Ca2IrRh3 (space group R-3m, #166), Pt-for-Ir substitution (Pt_Ir), 1 in 4 | DFT (LDA) (remark: doubtful: it includes the strain energy of another functional's geometry) | substitution energy E_sub: -0.9 eV
Co3NiSi8 (space group P4/mmm) | DFT-r2SCAN | electronic DOS in a window of about ±0.4 eV centered on the Fermi energy: 0.262 states/eV per atom
Tl3BO3 (space group P63/m, #176), neutral missing O atom (v_O), 28-atom cell | DFT-r2SCAN | theoretical largest energy gap near the Fermi level: 0.837 eV | theoretical occupied-unoccupied gap: 0.218 eV
CsRbTlSb(100) surface (space group Imm2, #44), 9.2 Å film | DFT-HSE06 (remark: doubtful: it includes the strain energy of another functional's geometry) | specific surface energy: 0.2 J/m^2
Ca2ZrPd9 (space group P4/mmm), neutral Ca vacancy, 24-atom cell, from the pure elements | DFT-HSE06 (remark: doubtful: it includes the strain energy of another functional's geometry) | defect formation enthalpy ΔHf: 4.2 eV
Ir3Zn7(110) surface (space group C2/m, #12), 14.7 Å film | r²SCAN+SOC | work function φ: 4.4 eV
Ti2W2CN (space group I-4m2, #119) | DFT-PBEsol | bulk modulus K: 235 GPa
Pd8AgZn2 (space group C2/m, #12), neutral Ag on the Pd site (Ag_Pd) (site 1 of 4), 33-atom cell | DFT-PBEsol | electronic DOS in a window of about ±0.4 eV centered on the Fermi energy: 0.754 states/eV per atom
Nb2VPd9 (space group P4/mmm, #123), neutral vanadium on the Nb site, 24-atom cell | DFT-r2SCAN (remark: doubtful: the run may have ended in a false, metastable or unconverged electronic or spin state) | net spin magnetisation per cell: 6.856 Bohr magnetons | largest local magnetic moment (spin contribution): 2.202 Bohr magnetons
CaPtAl2, (11-20)-oriented slab, about 9 Å thick (on the ordered crystal's own axes), with Mg for the outermost Al | DFT-PBEsol | electronic DOS in a window of about ±0.2 eV centered on the Fermi energy: 0.570 states/eV per atom
Ti2Mn3Te4 (space group Cm, #8) | DFT-PBEsol (remark: doubtful) | atomic volume: 20 Å³/atom
Co3Ga2Ge (space group Cmmm, #65), neutral missing Co atom (v_Co) (next to 6 Co, 4 Ga and 4 Ge), 24-atom cell, from the pure elements | DFT-r2SCAN (remark: doubtful) | defect formation enthalpy ΔHf: 0.4 eV
K2YScTe4 (space group P2/m, #10), Br-for-Te substitution (Br_Te) (next to 3 K, 1 Sc and 2 Y), 1 in 16 | DFT-HSE06 (remark: doubtful: it includes the strain energy of another functional's geometry) | substitution energy E_sub: 0.2 eV
CaZnSi (space group P63/mmc, #194), Cu-for-Zn substitution (Cu_Zn), 1 in 8 | BEEF-vdW | electronic DOS in a window of about ±0.4 eV centered on the Fermi energy: 0.219 states/eV per atom
Hf3MnN (space group Cmcm, #63) | PET-OMat-S (machine-learned potential) | lowest Γ-point phonon frequency excluding acoustic modes (imaginary reported as negative): 84.11 cm-1
Cu3VSTe3 (space group R3m, #160) | DFT-PBEsol | θD from elastic constants: 232.3 K
FeCoNi3 (space group R3m, #160) | DFT-r2SCAN | electronic DOS in a window of about ±0.2 eV centered on the Fermi energy: 0.874 states/eV per atom | spin polarisation near the Fermi level: -69.00 % | modulus of rigidity (Hill average): 89.91 GPa | E_VRH: 235.8 GPa | C11: 372.1 GPa | C12: 147.0 GPa
Li2AgBiCl6 (space group R3), neutral Li interstitial, 30-atom cell | DFT-r2SCAN | net spin magnetisation per cell: 1 Bohr magnetons | largest local magnetic moment (spin contribution): 0.397 Bohr magnetons
Pt3Ni2CuAl9 (space group P3m1, #156) | DFT-r2SCAN | electronic DOS in a window of about ±0.4 eV centered on the Fermi energy: 0.194 states/eV per atom
NbS (space group P-3m1, #164), C-for-S substitution (C_S), 1 in 18 | DFT-PBEsol | electronic DOS in a window of about ±0.4 eV centered on the Fermi energy: 0.598 states/eV per atom
vesignieite (BaH2Cu3V2O10) (space group C2/m, #12), neutral vanadium on the Cu site (2-fold site), 36-atom cell | DFT-r2SCAN (remark: not the ground state) | average nearest-neighbor outward relaxation at the defect site: 0.059 Å | largest displacement of a host atom: 0.372 Å
InGa5Al2As8 (space group R3m, #160) | DFT-r2SCAN | lattice constant a: 4.047 Å | unit cell dimension c: 79.45 Å
Be2Zn4SeTe5 (space group Cm, #8) | DFT-r2SCAN | lattice constant a: 15.50 Å | b: 4.150 Å | unit cell dimension c: 9.930 Å
Ti6CuAl5 (space group Cmmm, #65), Nb-for-Ti substitution (Nb_Ti) (next to 6 Al, 2 Cu and 4 Ti), 1 in 18 | DFT-PBEsol | substitution energy E_sub: 0.1 eV
TiCo2Pt (space group P42/mmc, #131) | DFT-PBEsol | electronic DOS in a window of about ±0.4 eV centered on the Fermi energy: 0.964 states/eV per atom | spin polarisation near the Fermi level: -38.13 % | largest local magnetic moment (spin contribution): 0.955 Bohr magnetons
W7Mo5 (space group Cmmm, #65), Re-for-W substitution (Re_W) (site 2 of 3), 1 in 14 | DFT-r2SCAN | lattice constant a: 6.323 Å | b: 18.92 Å | unit cell dimension c: 3.160 Å | mean distance between the dopant and its 8 nearest neighbours: 2.733 Å | lattice volume change on a per-atom basis: -0.295 %
NiCu3Al6(11-20) surface (space group P3m1, #156), 8.2 Å film | DFT-r2SCAN | work function φ: 4.7 eV
ilmenite-type MgGeO3 (space group R-3), Ni substituting for Mg, 1 in 8 | DFT-r2SCAN | theoretical largest energy gap near the Fermi level: 3.287 eV | theoretical occupied-unoccupied gap: 3.287 eV; vs observed: undoped MgGeO3 (Pbca): optical gap = 5.68 eV (polycrystal, 295 K, diffuse reflectance)
CePdSb2 (space group P4/nmm, #129) | DFT-r2SCAN | lattice constant a: 4.416 Å | unit cell dimension c: 9.885 Å
La2Pd3AgGe4 (space group P-4m2, #115), neutral Ge on the Pd site (Ge_Pd) (5-fold site), 30-atom cell, from the pure elements | PET-MAD-S 1.6 (machine-learned potential) | defect formation enthalpy ΔHf: 1.1 eV
Pd6CuIn (space group P4/mmm), Zn substituting for Pd (next to 2 Cu, 2 In and 8 Pd), 1 in 24 | HISS | electronic DOS in a window of about ±0.4 eV centered on the Fermi energy: 0.427 states/eV per atom
CrB-type MnB, Ti-for-Mn substitution (Ti_Mn), 1 in 12 | AM05 | electronic DOS in a window of about ±0.4 eV centered on the Fermi energy: 0.660 states/eV per atom | spin polarisation near the Fermi level: 23.85 % | net spin magnetisation per cell: 17.05 Bohr magnetons | largest local magnetic moment (spin contribution): 1.654 Bohr magnetons